{"compound": "monoclinic intermetallic Co₃AgCu₄", "space_group": "Cm", "system": "+3.38% shear strain between [100] and [010]", "method": "HSE06", "remark": "doubtful: the cells may be in different spin or electronic states, so their differences needn't come from the stated change", "near-Fermi-level density of states (DOS, window half-width ≈ 0.2 eV) [states/eV per atom]": 0.299, "DOS spin polarization near E_F [%]": -21.63, "largest on-site spin moment [μ_B]": 2.089}
{"compound": "rhombohedral intermetallic FeIr₂Zn", "space_group": "R3̄m", "system": "spins up-up-down-down", "method": "AM05", "largest on-site spin moment [μ_B]": 2.486}
{"compound": "orthorhombic intermetallic Mg₆Pd₂AlGa", "space_group": "Pmm2", "system": "+1% uniaxial strain along [010]", "method": "HSE12s", "mean atomic volume [Å^3/atom]": 19.4}
{"compound": "tetragonal tungsten", "space_group": "I4/mmm", "method": "PET-MAD-S 1.6 (machine-learned potential)", "remark": "doubtful: the cell is unstable against strain in DFT", "C11 [GPa]": 489.0, "C12 [GPa]": 156.2, "C13 [GPa]": 146.7, "C33 [GPa]": 441.6, "C44 [GPa]": 13.34}
{"compound": "tetragonal Al₁₀Co₂NbTaTi₂", "space_group": "I4/mmm", "method": "PBEsol", "remark": "without LO-TO splitting", "highest-frequency Γ mode without LO–TO splitting [cm⁻¹]": 411}
{"compound": "ZrTa5B6", "space_group": "C2/m", "system": "+2% biaxial strain in the (001) plane", "method": "PET-MAD-S 1.6 (machine-learned potential)", "total energy per atom referenced to zero strain [meV/atom]": 14.94, "mean in-plane stress σ_∥ (positive = tensile) [GPa]": 9.200}
{"compound": "Cd2SiO4", "space_group": "Pbam", "method": "r2SCAN", "Debye temperature derived from elastic moduli [K]": 461.7}
{"compound": "Au2SnSb2", "space_group": "R-3m", "system": "-1.5% biaxial strain in the (0001) plane", "method": "HSE06", "remark": "doubtful", "total energy per atom referenced to zero strain [meV/atom]": 1.908}
{"compound": "2H-copper gallium oxide", "space_group": "P6₃/mmc", "system": "+2% uniaxial strain along [0001], other dimensions held", "method": "PBEsol", "min. optical phonon freq. at Γ (imag. as negative) [cm⁻¹]": 58.78, "average ε_∞": 5.995, "directionally averaged long-wavelength refractive index": 2.448}
{"compound": "monoclinic Ga₂SSe₂", "space_group": "C2/m", "method": "r2SCAN", "ρ [g/cm^3]": 4.947, "average nearest-neighbor distance [Å]": 2.430, "cell length a [Å]": 6.282, "b [Å]": 11.72, "unit-cell edge length c [Å]": 6.305, "interaxial angle β in the conventional cell [deg]": 107.7}
{"compound": "orthorhombic intermetallic NbWCoCu", "space_group": "Pmm2", "method": "MS-B86bl", "remark": "doubtful: it includes the strain energy of another functional's geometry", "E_form [eV atom⁻¹]": 0.13}
{"compound": "tetragonal intermetallic Pt₄NiCd", "space_group": "P4/mmm", "method": "MGGAC", "remark": "doubtful", "magnetic moment [μ_B/atom]": 0.30}
{"compound": "CuPt-ordered GaP₀.₅As₀.₅", "method": "PBEsol+SOC", "average electron effective mass [m_e]": 0.08}
{"compound": "ZrMn2Pd9", "space_group": "P4/mmm", "system": "-1.2% uniaxial strain along [100]", "method": "r2SCAN", "near-Fermi-level density of states (DOS, window half-width ≈ 0.4 eV) [states/eV per atom]": 0.628, "DOS spin polarization near E_F [%]": -9.01, "largest on-site spin moment [μ_B]": 4.198}
{"compound": "cubic calcium hydride", "space_group": "Fm3̄m", "system": "-0.5% biaxial strain in the (001) plane", "method": "mBEEF", "total energy per atom referenced to zero strain [meV/atom]": 0.145, "mean in-plane stress σ_∥ (positive = tensile) [GPa]": -0.548}
{"compound": "tetragonal rubidium copper titanium sulfide Rb₂Cu₂TiS₄", "space_group": "P4₂/mcm", "method": "r2SCAN", "cell length a [Å]": 5.593, "unit-cell edge length c [Å]": 13.29, "ρ [g/cm^3]": 3.789, "average nearest-neighbor distance [Å]": 2.558, "minimum first-shell distance around Ti [Å]": 2.275, "longest Ti–neighbour distance in the first coordination sphere [Å]": 2.275, "experiment": "a = 5.605, c = 13.154 Å (153 K, X-ray diffraction)"}
{"compound": "Ba2IrZnO6", "space_group": "Fm-3m", "method": "r2SCAN", "ρ [g/cm^3]": 7.820, "average nearest-neighbor distance [Å]": 2.150, "cell length a [Å]": 8.111, "mean bond length between the Ba site and its 6 nearest neighbours [Å]": 2.869}
{"compound": "C6H8As2", "space_group": "P21/c", "method": "rVV10", "harmonic average of the effective mass of holes over crystal directions [m_e]": 0.445, "shear modulus (VRH average) [GPa]": 4.63, "polycrystalline Young's modulus (Hill) [GPa]": 12.44, "polycrystalline Poisson's ratio ν (Hill average)": 0.343}
{"compound": "Ta2V2HfCr7Mo4", "space_group": "I-42m", "method": "r2SCAN", "near-Fermi-level density of states (DOS, window half-width ≈ 0.4 eV) [states/eV per atom]": 0.758}
{"compound": "monoclinic Sc₂GeO₅", "space_group": "C2/c", "system": "+2% uniaxial strain along [010], other dimensions held", "method": "AM05", "theoretical energy band gap [eV]": 4.21}
{"compound": "HgMnCl6", "space_group": "C2/m", "method": "PBEsol+DMFT", "largest long-lived d-shell local moment in the paramagnetic state [μ_B]": 3.234, "largest instantaneous d-electron local moment [μ_B]": 3.445}
{"compound": "orthorhombic vanadium chromium silicide V₂CrSi₆", "space_group": "C222", "system": "+3% biaxial strain in the (100) plane, other dimensions held", "method": "PET-OMat-S (machine-learned potential)", "total energy per atom referenced to zero strain [meV/atom]": 30.02, "mean in-plane stress σ_∥ (positive = tensile) [GPa]": 11.97}
{"compound": "orthorhombic copper aluminum fluoride CuAlF₅", "space_group": "Immm", "method": "LDA+U", "magnetic moment [μ_B/atom]": 0.14}
{"compound": "monoclinic P₂TeSe₈", "space_group": "C2/m", "method": "HSE06+D3", "ρ [g/cm^3]": 3.957, "average nearest-neighbor distance [Å]": 2.249, "cell length a [Å]": 10.07, "b [Å]": 11.32, "unit-cell edge length c [Å]": 6.318, "interaxial angle β in the conventional cell [deg]": 107.0}
{"compound": "hexagonal cesium europium telluride CsEuTe₂", "space_group": "P6₃/mmc", "system": "+1.2% uniaxial strain along [0001]", "method": "PBEsol", "mean lateral strain ε_lat [%]": -0.516}
{"compound": "trigonal intermetallic SrMgAg₂In₂", "space_group": "P3̄m1", "system": "-0.5% biaxial strain in the (0001) plane", "method": "TM", "remark": "doubtful", "total energy per atom referenced to zero strain [meV/atom]": 0.678}
{"compound": "hexagonal GST", "space_group": "P3̄m1", "system": "+1.5% shear strain between [1-100] and [0001]", "method": "rev-vdW-DF2", "total energy per atom referenced to zero strain [meV/atom]": 0.691, "shear stress σ_s [GPa]": 0.482}
{"compound": "CaMnF6", "space_group": "Fm-3m", "method": "r2SCAN", "theoretical energy band gap [eV]": 3.37}
{"compound": "rhombohedral Hg₆S₅Te", "space_group": "R3", "method": "WC", "mean atomic volume [Å^3/atom]": 27.1}
{"compound": "Fe2CoNi2Ir7", "space_group": "Cmm2", "method": "PBEsol", "cell length a [Å]": 5.250, "b [Å]": 15.65, "unit-cell edge length c [Å]": 7.412, "ρ [g/cm^3]": 17.81, "average nearest-neighbor distance [Å]": 2.550}
{"compound": "Ca2AlO4", "space_group": "I4/mmm", "method": "SevenNet-l3i5 (machine-learned potential)", "remark": "without LO-TO splitting", "highest-frequency Γ mode without LO–TO splitting [cm⁻¹]": 724}
{"compound": "monoclinic ordered Ta₀.₅Nb₀.₅As", "space_group": "Cm", "method": "r2SCAN", "near-Fermi-level density of states (DOS, window half-width ≈ 0.2 eV) [states/eV per atom]": 0.502}